* enargite Cu$_{3}$AsS$_{4}$: DFT-HSE06 calculated minimum vertical gap between the valence and conduction bands 0.94 eV, calculated E$_{gap}$ with SO coupling 0.94 eV; vs experiment: smallest direct gap = 1.44 eV (optical and photocurrent spectra), band gap = 1.3 eV (enargite)
* V$_{3}$CAs in Cmcm: DFT-PBEsol crystallographic density D$_{x}$ 6.79 g/cm3, energy relative to competing phases -3 meV per atom, N(E$_{F}$) 0.76 per eV per atom
* TaGe2 in P6222, (11-21) surface: DFT-r2SCAN electron work function 4.37 eV
* InGaS$_{3}$ in P6$_{1}$: r2SCAN+rVV10 calculated bandgap energy 2.60 eV; vs experiment: band gap = 2.73 eV (imaging spectroscopic ellipsometry)